{"formula": "Ti2TaVC4", "sg": "R-3m, No. 166", "xc": "PBEsol", "remark": "without LO-TO splitting", "top optical phonon [cm⁻¹]": 734}
{"formula": "Li3LaBi2", "sg": "P-3m1, No. 164", "xc": "HSE06", "calculated smallest direct gap [eV]": 1.061}
{"formula": "Lu6WS12", "sg": "R-3, No. 148", "xc": "SevenNet-0 (machine-learned potential)", "lowest optical phonon at the zone centre (negative if imaginary) [cm⁻¹]": 53.84}
{"formula": "Mg3Zr2", "sg": "R-3m, No. 166", "case": "(0001)-plane biaxial strain: +2%", "xc": "OFR2", "volume [Å³ per atom]": 23.4}
{"formula": "Mg2NbAg3", "sg": "P4/mmm, No. 123", "case": "at the lattice parameters of Mg2NbPd3", "xc": "r2SCAN", "mean distance to the nearest neighbour [Å]": 2.736, "mean distance from the Ag site to its 12 nearest neighbours [Å]": 2.823}
{"formula": "TlAlSSe", "sg": "Pm, No. 6", "xc": "PET-MAD-S 1.6+D3(BJ) (machine-learned potential)", "energy of formation [eV per atom]": -0.57}
{"formula": "ZrTiO4", "sg": "C2, No. 5", "case": "(001)-plane biaxial strain: -1.5%", "xc": "PBEsol", "lowest optical phonon at the zone centre (negative if imaginary) [cm⁻¹]": 82.09}
{"formula": "Cd2Mg3S2Te3", "sg": "R3m", "xc": "HLE17", "hole mass (harmonic mean over directions) [m_e]": 0.485}
{"formula": "Ca3Mg3Zn2", "sg": "P-62m, No. 189", "xc": "HSE06", "density of states within about 0.2 eV of the Fermi level [states/eV per atom]": 0.573}
{"formula": "tetragonal rutile SnO2", "case": "(100)-plane biaxial strain: -0.75%", "xc": "OFR2", "energy relative to the unstrained cell [meV/atom]": 1.056, "mean in-plane stress, positive in tension [GPa]": -1.894}
{"formula": "Sb2Ge2O7", "sg": "C2/m, No. 12", "case": "12 GPa", "xc": "LDA", "volume [Å³ per atom]": 11.1}
{"formula": "Cd2Al2O5", "sg": "R3m, No. 160", "xc": "r2SCAN", "hole mass (harmonic mean over directions) [m_e]": 2.638}
{"formula": "Sc4LiCu", "sg": "Cmmm, No. 65", "xc": "LDA", "remark": "doubtful: a missing or small moment may come from starting with too little spin, or none", "net moment [μB per atom]": 0.00}
{"formula": "Ga2Al5As4Sb3", "sg": "R3m, No. 160", "xc": "PBEsol", "calculated band gap [eV]": 0.00}
{"formula": "α-Al4SiC4", "case": "under uniaxial strain of +1% in the [1-100] direction", "expt.": "unstrained Al4SiC4 (P63mc): volume 11.20 Å³/atom (298 K, diffraction)", "xc": "PBE0", "volume [Å³ per atom]": 11.2}
{"formula": "HfTiNb8", "sg": "Cmmm, No. 65", "case": "biaxially strained by +4.5% in the (010) plane, cell otherwise fixed", "xc": "r2SCAN", "calculated band gap [eV]": 0.00}